Computed values

Formula & Symmetry & Case & lab value & Method & Remark & Result \\
\hline
Zn$_{5}$AuNi$_{6}$ (001) surface & #10 & thickness t = 12.5 Å & - & r2SCAN meta-GGA & doubtful: the cells may differ in a second way, such as a distortion that only some of them made, so their differences needn't come from the stated change & average nearest-neighbor distance 2.469 Å; distance between the top and bottom atomic planes of the slab 11.07 Å; minimum interatomic distance 2.441 Å \\
PtZr$_{5}$ & #65 & - & - & r2SCAN meta-GGA & - & density of states within about 0.4 eV of the Fermi energy 1.046 states/eV per atom \\
HgZn3S4 & P3m1 & - & - & r2SCAN meta-GGA & - & formation energy per atom -0.8 eV atom⁻¹ \\
germanium telluride (GeTe) & #166 & - & - & DFT-LDA & - & density of states within about 0.4 eV of the Fermi energy 0.115 states/eV per atom \\
SrGeN$_{2}$ & #14 & neutral Sr vacancy, 32-atom supercell & - & r2SCAN meta-GGA & - & computed widest band gap in the vicinity of the Fermi level 2.265 eV; computed HOMO-LUMO gap 0.304 eV \\
TiSc$_{2}$B$_{6}$ & #162 & Hf substituting for Sc, 1 in every 12 substituted & - & DFT-LDA & - & density of states within about 0.4 eV of the Fermi energy 0.263 states/eV per atom \\
Fe$_{2}$Ba$_{3}$O$_{8}$ & #166 & - & - & r2SCAN meta-GGA & doubtful: the average over energy may be far from the value at the Fermi level itself, and can even change the other way & density of states within about 0.4 eV of the Fermi energy 0.456 states/eV per atom \\
B3Si & Imma & Mn substituting for Si (site 1 of 2), 1 in 16 & undoped B3Si (Imma): band gap 2.0 eV (diffuse reflectance) & HISS & - & computed widest band gap in the vicinity of the Fermi level 1.551 eV; computed HOMO-LUMO gap 1.551 eV; total spin magnetic moment of the cell 3 μ_B; largest on-site spin moment 3.723 μ_B \\